First-principles data

Within r2SCAN, L10 CoPt in P4/mmm (+2% uniaxial strain along [001], other dimensions held) is found to have an electronic density of states near the Fermi level (within about 0.2 eV) of 0.748 states/eV per atom, a ⟨vF⟩ of 4.673 10⁵ m/s, a spin polarization ratio near the Fermi energy of -60.13 %, a largest single-site spin moment (m_max) of 2.184 Bohr magnetons, an E_strained − E_unstrained of 4.985 meV/atom and a uniaxial stress (tension positive) of 5.704 GPa. As measured, CoPt (P4/mmm) has an ordered moment of 1.7 μB (for Co, on a powder).
Within PBEsol, Na2TlGaSe6 in Cm (remark: doubtful) is found to have a static dielectric constant ε0 of 52.